Simulation summary

Within SevenNet-l3i5 (machine-learned potential), SnGeSiO₆ [No. 3] (remark: without LO-TO splitting) is found to have a highest Γ-point phonon frequency of 1060 cm⁻¹.

CuCrO₂ [No. 12] (-0.5% biaxial strain parallel to (001)) was studied in GGA-PBEsol, where its electron band mass equals 0.91 m_0.

Within PBE0@PBE, In₅AlN₆ [No. 8] (+1.5% uniaxial strain parallel to [100]) (remark: doubtful: the smearing may have much effect on the result) is found to have a calculated E_g (direct) of 1.597 eV.

VC [No. 194] (initially wurtzite) was studied in GFN1-xTB (tight binding), where its volume equals 10.2 A^3/atom. In the lab, VC (Fm-3m) shows a volume of 9.14 Å³/atom (diffraction).

Within LAK, ZrPtP₂Cl₂ [No. 6] (+1% uniaxial strain parallel to [100]) is found to have a calculated E_g (direct) of 0.322 eV.

Within r2SCAN+rVV10, Sn₂Ge₂SSe₃ [No. 6] is found to have a formation energy per atom of -0.34 eV per atom.

La3YO6 [P3m1] was studied in HSEsol, where its calculated energy gap equals 5.39 eV.

CdZnO₂ [No. 8] was studied in GGA-PBEsol, where its volume equals 13.9 A^3/atom.

Ti₂N₂O [No. 36] was studied in WC (remark: doubtful), where its hole effective mass (harmonic mean over directions) equals 1.986 m_0.

Within r2SCAN+D3(BJ), 1T-TiSe2 [P-3m1] (at 3 GPa) is found to have an a-axis lattice constant of 3.492 Å, a c lattice constant of 5.788 Å, a density ρ of 5.591 g/cm3 and an average nearest-neighbour interatomic distance of 2.527 Å. When TiSe2 (1T high-temperature phase, P-3m1) at ambient pressure is measured, a = 3.539, c = 6.008 Å (single crystal, 300 K, synchrotron single-crystal XRD). When TiSe2 (hexagonal, P-3m1) at ambient pressure is measured, the density is 5.26 g/cm³.

HgGeSe₂ [No. 31] (+1.2% biaxial strain parallel to (001)) was studied in GGA-PBEsol, where its calculated E_g (direct) equals 0.485 eV.

Zr₃GeO₈ [No. 65] was studied in GGA-PBE, where its electron band mass equals 0.69 m_0.

Within GGA-PBEsol, LaYO₃ [No. 156] (+1% biaxial strain parallel to (0001)) is found to have an a-axis lattice constant of 3.817 Å, a c lattice constant of 5.841 Å, a density ρ of 6.214 g/cm3, an average nearest-neighbour interatomic distance of 2.310 Å, a shortest La–X distance (X in the first shell) of 2.338 Å and a maximum first-shell bond length around lanthanum of 2.588 Å.

Within r2SCAN+rVV10, Mo2SSeTe2 [P3m1] is found to have an a-axis lattice constant of 3.384 Å, a c lattice constant of 13.49 Å, a density ρ of 6.928 g/cm3 and an average nearest-neighbour interatomic distance of 2.591 Å.

Within GGA-PBE, 2H-SiC (initially wurtzite) is found to have a calculated energy gap of 2.30 eV. In experiments on SiC (P63mc), the band gap is 3.3 eV (2H, indirect).

Within EAM (force field), Ta₄NiAl₁₁ [No. 21] (-1% biaxial strain parallel to (001)) (remark: doubtful: it relaxed to a cell whose proportions differ from the given one's by over 8%) is found to have a volume of 17.3 A^3/atom.